Calculated properties

* ZnCdMg4O6 [No. 164], ε_[0001] = -0.8%, uniaxial: PET-OMat-S (machine-learned potential) mean atomic volume 10.3 Å³ per atom
* Pt2EuSrGe6 [No. 38]: DFT (PBEsol) mean density of states in a window of roughly ±0.2 eV centred on EF 0.493 states/eV per atom, degree of spin polarisation around EF 34.35 %, shear modulus (VRH average) 37.35 GPa, aggregate Young's modulus Y (VRH) 98.90 GPa, largest local spin magnetic moment μ_spin 6.767 Bohr magnetons, polycrystalline Poisson's ratio ν (Hill average) 0.324
* Nb3TaMo4 [P4/mmm]: MACE-MPA-0 (machine-learned potential) shear modulus (VRH average) 73.72 GPa, aggregate Young's modulus Y (VRH) 202.0 GPa, elastic constant C11 470.3 GPa, elastic constant C12 152.7 GPa, elastic constant C13 153.8 GPa, elastic constant C33 472.7 GPa
* BaZnO2 [Cmcm]: DFT (PBEsol) average electronic part of the relative permittivity 4.582, n∞ (orientational average) 2.141
* Al4In2P3As3 [No. 156], +2% (0001) biaxial strain: HSE06 hybrid DFT perpendicular strain ε⊥ along the (0001) normal -1.013 %
* RuLa2LiO6 [No. 14]: PBEsol+DMFT (remark: not the ground state) largest screened d-shell local moment in the paramagnetic phase 2.312 Bohr magnetons, highest instantaneous on-site magnetic moment of the d electrons 2.634 Bohr magnetons
* Zr2N [No. 166]: SOGGA (ρλ)_ab 11.05 10⁻¹⁶ Ω m², out-of-plane (c-axis) ρλ product 9.211 10⁻¹⁶ Ω m²
* Ti2SSe3 [C2/m], on the lattice of Hf2SSe3: rVV10 average nearest-neighbour interatomic distance 2.569 angstrom, average Ti-site bond length (6 nearest neighbors) 2.606 angstrom
* Ni3Hf [No. 221]: DFT-LDA mean magnitude of the group velocity on the Fermi surface 1.307 10⁵ m/s
* CaLaCu4 [Imm2]: HSE06 hybrid DFT mean density of states in a window of roughly ±0.2 eV centred on EF 0.450 states/eV per atom
* CuRhTi [No. 15], +1.5% (010) biaxial strain: HSE06 hybrid DFT mean density of states in a window of roughly ±0.2 eV centred on EF 0.325 states/eV per atom, ΔE vs. the undeformed cell 6.465 meV/atom, average in-plane stress (σxx + σyy)/2 (tensile > 0) 4.890 GPa
* DyAlO3 [R-3c]: SevenNet-0 (machine-learned potential) formation energy -3.35 eV atom⁻¹ [observed: DyAlO3 (perovskite, Pnma): formation enthalpy -1794.6 kJ/mol (298 K)]
* AlTi2 [No. 194]: HSE06 hybrid DFT formation energy -0.35 eV atom⁻¹
* Sn6S3SeTe2 [No. 12]: DFT (PBEsol) density ρ 5.989 g/cm^3, average nearest-neighbour interatomic distance 2.917 angstrom, lattice parameter a 13.89 angstrom, b lattice parameter 4.223 angstrom, c-axis lattice parameter 11.92 angstrom, conventional-cell β 115.0 deg
* BaAuGe [P-6m2]: DFT (PBEsol) mean atomic volume 27.2 Å³ per atom
* LiSr [No. 123]: DFT-LDA (remark: doubtful: the cell and its end members may not have kept one structure) mixing enthalpy (reference states: Sr and Li, both in space group Fm-3m) 34.52 meV/atom
* Mg2SiS4 [No. 227]: optB88-vdW formation energy -1.26 eV atom⁻¹
* SrCO3 [R3m]: PBEsol+D3(BJ) elastic constant C13 39.27 GPa, elastic constant C33 44.30 GPa, elastic constant C44 24.23 GPa, polycrystalline Poisson's ratio ν (Hill average) 0.263, longitudinal wave speed cL in a polycrystal 5.060 km s⁻¹, shear sound speed (polycrystalline) 2.870 km s⁻¹ [observed: SrCO3 (Pnma): longitudinal speed of sound 5.3 km/s (isotropic average from Brillouin elastic constants), transverse speed of sound 2.8 km/s (isotropic average from Brillouin elastic constants)]
* Pt3STe4Se [No. 146]: rVV10 bulk modulus B 54 GPa
* cubic magnesium dioxide, -2% (001) biaxial strain: AM05 mean atomic volume 9.4 Å³ per atom
* full-Heusler Co2MnSi, +0.5% (001) biaxial strain: LAK magnetic moment 1.25 Bohr magnetons per atom [observed: unstrained Co2MnSi (Heusler L2_1, Fm-3m): saturation moment per atom 1.25 μB (low temperature magnetometry)]
* CoVSi [No. 216], +2.4% equibiaxial strain in (001), other strain components zero: DFT-LDA (remark: without LO-TO splitting) ω_max(Γ) 361 cm-1
* KCsS2 [No. 44]: DFT-LDA (remark: doubtful: it includes the strain energy of another functional's geometry) formation energy -1.02 eV atom⁻¹
* LaFClI [R3m]: HSE06+D3 mean atomic volume 28.3 Å³ per atom
* TiZr5Si4 [No. 83]: HSE06 hybrid DFT calculated band gap 0.00 eV
* AuNi5 [No. 123]: r2SCAN+rVV10 mean density of states in a window of roughly ±0.2 eV centred on EF 1.206 states/eV per atom, degree of spin polarisation around EF -73.70 %, largest local spin magnetic moment μ_spin 0.801 Bohr magnetons
* GaAlIn4P2As4 [No. 8]: DFT (PBEsol) formation energy -0.24 eV atom⁻¹
* Zr3C2N [No. 164]: r2SCAN meta-GGA bulk modulus B 240 GPa
* AgTi2ZrN [No. 123], under uniaxial strain of +2% in the [110] direction, other dimensions fixed: r2SCAN meta-GGA mean density of states in a window of roughly ±0.2 eV centred on EF 0.793 states/eV per atom, ΔE vs. the undeformed cell 5.313 meV/atom, uniaxial stress (tension positive) 5.514 GPa
* Mg2Pb3Se2Te3 [No. 44]: r2SCAN meta-GGA density ρ 6.811 g/cm^3, average nearest-neighbour interatomic distance 2.965 angstrom, lattice parameter a 4.303 angstrom, b lattice parameter 6.278 angstrom, c-axis lattice parameter 21.85 angstrom, average Mg-site bond length (6 nearest neighbors) 3.018 angstrom
* hexagonal GaInO3, +1.5% shear deformation between [0001] and [11-20]: HSE06+BSE refractive index at λ = 589 nm from the Bethe–Salpeter equation 2.113
* In3Pd2Au [No. 123]: SG4 formation energy -0.40 eV atom⁻¹